formula  symmetry  system  observed  theory  remark  result
In4GaAlN6  Cm  -1% uniaxial strain along [001]  -  revPBE  -  energy relative to the unstrained cell 0.727 meV/atom; uniaxial stress, positive in tension -1.584 GPa
AlGaIn2Sb4  Pm  +1.6% biaxial strain in the (100) plane  -  DFT-PBEsol  -  volume 32 Å³/atom
Mn3Ge  Pm-3n  +1% uniaxial strain along [001]  Mn3Ge (P63/mmc): ordered moment 2.2 μB (for Mn, give or take 0.1, at 10 K, by polarised neutron diffraction, on a single crystal)  DFT-PBEsol  -  density of states within about 0.2 eV of the Fermi level 1.427 states/eV per atom; spin polarisation near the Fermi level 40.94 %; largest spin moment on one atom 0.833 μB; energy relative to the unstrained cell 0.923 meV/atom; uniaxial stress, positive in tension 2.478 GPa
CSi3  P3m1  +2.4% biaxial strain in the (0001) plane  -  DFT-r2SCAN  -  strain normal to the (0001) plane -0.768 %
rock-salt CdTe  Fm-3m  -  CdTe (F-43m): volume 34.01 Å³/atom (diffraction)  PBE+D3(BJ)  -  volume 27 Å³/atom
SnIn3Cu2  Amm2  at 4.5 GPa  -  DFT-r2SCAN  -  lattice constant a 4.355 Å; lattice constant b 3.200 Å; lattice constant c 16.84 Å; density 8.354 g/cm³; mean distance to the nearest neighbour 2.777 Å; shortest distance from Sn to its first shell of neighbours 2.876 Å
PdN6H12O4  C2/m  -  -  r2SCAN+rVV10  -  lattice constant a 10.31 Å; density 2.253 g/cm³; mean distance to the nearest neighbour 1.119 Å; β of the conventional cell 113.1 °
ordered Al1.5Ga0.5S3  R3  +1.5% uniaxial strain along [0001]  -  HSE06@PBE  -  calculated band gap 2.6 eV
Al3InAs4  P-43m  -  -  DFT (LDA)  -  volume 24 Å³/atom
In2Ga3AuSb6  P3m1  -  -  PET-MAD-S 1.6 (machine-learned potential)  -  lowest optical phonon at the zone centre (negative if imaginary) 21.14 cm⁻¹
Sn2InCu3Ag2  Pm  -1% uniaxial strain along [010]  -  DFT-PBE  -  lattice constant a 5.205 Å; lattice constant b 4.352 Å; lattice constant c 6.745 Å; density 8.401 g/cm³; mean distance to the nearest neighbour 2.701 Å; shortest distance from Sn to its first shell of neighbours 2.726 Å
Pt3NiV2Si2  Pm  -  -  DFT-r2SCAN  -  density of states within about 0.2 eV of the Fermi level 0.530 states/eV per atom; spin polarisation near the Fermi level 20.86 %; largest spin moment on one atom 1.730 μB
AgHgAsS3  Cc  -0.5% biaxial strain in the (001) plane  unstrained AgHgAsS3 (Cc): band gap 1.9 eV (powder)  HSE06@PBE  -  calculated smallest direct gap 2.215 eV
ZnMnOS  P3m1  -2.25% uniaxial strain along [0001]  -  DFT-PBE  -  volume 17 Å³/atom
Al2Ir3La2Eu3  I213  -  -  PBE+U  -  net moment 2.1 μB/atom
Ru8GeSi7  R3  -  -  MACE-MPA-0 (machine-learned potential)  -  volume 13 Å³/atom
Ca2ZrPtO6  C2/m  -  -  DFT-PBEsol  doubtful  mean electron mass 1.14 m_e
GaSc2N3  I4/mmm  -  -  DFT (LDA)  -  calculated smallest direct gap 0.313 eV
TaInO2  R-3m  -  -  DFT (LDA)  -  density of states within about 0.2 eV of the Fermi level 0.441 states/eV per atom; mean Fermi velocity 6.061 10⁵ m/s
zirconium(IV) oxide (ZrO2)  C2/m  on the lattice of TiO2  -  optB88-vdW  doubtful: a control may not isolate what it is meant to, or may not be quite as described  mean electron mass 1.71 m_e
MoZr3N4  Cmmm  -  -  DFT-PBEsol  -  density of states within about 0.2 eV of the Fermi level 0.317 states/eV per atom
Sr2HfPbO6  Fm-3m  -  -  DFT-r2SCAN  doubtful: it includes the strain energy of another functional's geometry  energy of formation -2.8 eV/atom
elemental antimony (Sb)  Im-3m  -  Sb (trigonal, R-3m): bulk modulus 42 GPa  DFT (LDA)  -  bulk modulus 70 GPa
magnesium monosulfide (MgS)  P63mc  started as P63mc  -  DFT-HSE06  -  calculated smallest direct gap 4.556 eV